Q: What does G0W0@HSE06 give for BaPd(IO$_3$)$_4$ (P1, triclinic) (r2SCAN-optimized structure)?
A: The calculated electronic band gap is 4.94 eV.
In the lab, it shows a band gap of 1.97 eV (UV-vis diffuse reflectance).

Task: estimate the rev-vdW-DF2 result for wurtzite AlN (P63mc).
Answer: bulk modulus K 198 GPa
In the lab, it shows a bulk modulus of 208 GPa (wurtzite, powder, high-pressure XRD).

Q: What does HSEsol give for CoPS$_3$ (C2/m, monoclinic)?
A: The heat of formation is -0.52 eV atom⁻¹.

Task: estimate the BLYP result for K$_2$Si$_4$O$_9$ (P6$_3$/m, hexagonal).
Answer: mean atomic volume 12.8 Å3/atom
As measured, K2Si4O9 (P63/m) has a volume of 12.00 Å³/atom (diffraction).

Task: estimate the vdW-DF-cx result for 1T-VSe$_2$ (remark: the same as without the splitting, since it is a metal in vdW-DF-cx).
Answer: NAC-corrected ω$_{max}$ at Γ 354 1/cm

Task: estimate the DFT (LDA) result for cubic Laves phase TaCo$_2$.
Answer: heat of formation -0.30 eV atom⁻¹

Task: estimate the DFT-PBE result for Bi2ZnB2O7 (Pba2).
Answer: calculated min. direct gap 2.68 eV

Q: What does DD-RSH-CAM with spin-orbit coupling give for 2H-ZnS (r2SCAN-optimized structure)?
A: The calculated min. direct gap is 4.12 eV.
As measured, it has a band gap of 3.91 eV (2H, 2 K, gap at Gamma).

Q: What does HSEsol give for Zn$_3$P$_2$S$_8$ (P-4n2, tetragonal)?
A: The calculated electronic band gap is 3.39 eV.
In experiments on it, the band gap is 3.12 eV (optical).

Q: What does vdW-DF-cx give for CsCl-type TiCo?
A: The rigidity modulus μ of the isotropic aggregate is 61.0 GPa, the Young's modulus (isotropic average) is 164 GPa, the isotropic Poisson's ratio is 0.345, the elastic stiffness c11 is 250 GPa, the elastic stiffness c12 is 140 GPa and the elastic stiffness c13 is 140 GPa.
When TiCo (Pm-3m) is measured, the shear modulus is 54 GPa, the Young's modulus is 143 GPa, the C11 is 203 GPa (rectangular parallelepiped resonance) and the C12 is 129 GPa (rectangular parallelepiped resonance).

Q: What does DFT-PBEsol give for Fe3Si (Fm-3m)?
A: The net magnetization is 1.18 μB per atom.
In experiments on Fe3Si (Fm-3m), the saturation moment per atom is 1.2 μB (DO3, extrapolated to 0 K).

Task: estimate the DFT-r2SCAN result for Re$_2$C (P6$_3$/mmc, hexagonal).
Answer: rigidity modulus μ of the isotropic aggregate 283 GPa, Young's modulus (isotropic average) 696 GPa, isotropic Poisson's ratio 0.229, elastic stiffness c11 770 GPa, elastic stiffness c12 236 GPa and elastic stiffness c13 214 GPa

Task: estimate the r2SCANh result for chalcopyrite ZnGeP2 (I-42d).
Answer: bulk modulus K 87 GPa
As measured, it has a bulk modulus of 79 GPa (energy-dispersive x-ray diffraction in a diamond anvil cell).

Task: estimate the PET-OMAD, harmonic, on a structure that the potential relaxed and DFT didn't result for ZrS$_3$ (P2$_1$/m, monoclinic) (remark: without LO-TO splitting).
Answer: ω$_{max}$(Γ) 518 1/cm
When it is measured, the highest zone-centre phonon is 530 cm⁻¹ (Raman).

Q: What does revPBE+D3 give for wolframite-type MgMoO4 (P2/c)?
A: The a is 4.701 Å, the b-axis lattice constant is 5.724 Å, the cell length c is 4.902 Å and the angle between the a and c axes is 90.00 degrees.

Task: estimate the BEEF-vdW result for orthopyroxene MnGeO$_3$.
Answer: Mn spin magnetic moment m$_s$ 4.14 μ_B
When MnGeO3 (Pbca) is measured, the ordered moment is 4.27 μB (orthopyroxene (enstatite type), for Mn, 4.2 K, first Mn sublattice, neutron diffraction).